Task: estimate the PBE+D3(BJ) result for BiI₂S₂Sb (#26).
Answer: conduction-band effective mass 0.32 mₑ

Task: estimate the r2SCAN+rVV10 result for P substituting for Se in a sheet of NbSSe (25% P).
Answer: D(E) averaged from about 0.4 eV below to about 0.4 eV above EF 0.636 states/eV per atom

Task: estimate the r2SCAN+D3(BJ) result for a nanosheet of BiS₃Sb (#12) (1 monolayer) (remark: doubtful: it includes the strain energy of another functional's geometry).
Answer: ΔHf -0.35 eV per atom

Task: estimate the PBEsol result for MgW (#65) (biaxially strained by -1.5% in the (001) plane).
Answer: D(E) averaged from about 0.4 eV below to about 0.4 eV above EF 0.579 states/eV per atom

Task: estimate the PBE+D3(BJ) result for a sheet of In5GaSe6 (Cm) (2 layers) (remark: doubtful).
Answer: EA 4.63 eV

Task: estimate the PBE+D3(BJ) result for a nanosheet of NbPS₂Sc (#160) (3-layer).
Answer: cleavage energy 0.57 J/m2

Q: What does SevenNet-l3i5+D3(BJ) (machine-learned potential) give for Ge₂O₈SiSn (#71)?
A: The V/N is 9.8 Å³ per atom.

Q: What does r2SCAN+D4 give for a neutral I-on-Se antisite defect in BiISe (#62) (supercell of 24 atoms)?
A: The calculated largest gap near EF is 1.677 eV and the calculated occupied-unoccupied gap is 0.000 eV.
As measured, undoped BiISe (Pnma) has an optical gap of 1.28 eV (optical absorption).

Q: What does PBEsol give for V3B2 (P4/mbm)?
A: The V/N is 9.7 Å³ per atom.
Experiment gives it a volume of 10.02 Å³/atom (diffraction).

Task: estimate the LDA result for the (11-20) surface of Hg2STe (R3m) (8.8 Å film).
Answer: IP 5.41 eV

Q: What does MACE-MPA-0 (machine-learned potential) give for Si7Ge (P-43m)?
A: The S-wave velocity of the polycrystalline material is 4.201 km/s and the Debye temperature from elastic constants is 505.9 K.

Q: What does PBE give for O₅Ta₂(100) (#65) (3.9 Å slab)?
A: The γ_surf is 0.51 J/m2.

Task: estimate the r2SCAN+rVV10 result for a neutral Al vacancy (site 3 of 7) in Al7P6As (Cm) (42-atom cell, from the pure elements) (remark: doubtful: it includes the strain energy of another functional's geometry).
Answer: defect formation enthalpy ΔHf 5.66 eV

Task: estimate the PET-OMAD-S (machine-learned potential) result for Sb incorporated on the C sublattice in CSi₃ (#160) (sublattice concentration 1/7).
Answer: ΔE_sub 0.25 eV

Task: estimate the PBEsol result for neutral interstitial O in GeHf₂SiTe₂ (#115) (24-atom simulation cell, with respect to the elemental phases).
Answer: defect formation enthalpy ΔHf -2.33 eV

Task: estimate the r2SCAN+D3(BJ) result for a neutral Te vacancy (site 1 of 4) in Al2Te3 (R3) (30-atom cell).
Answer: average displacement of first-nearest-neighbor atoms away from the defect site -0.352 Å and maximum displacement of a host atom from its unrelaxed position 0.699 Å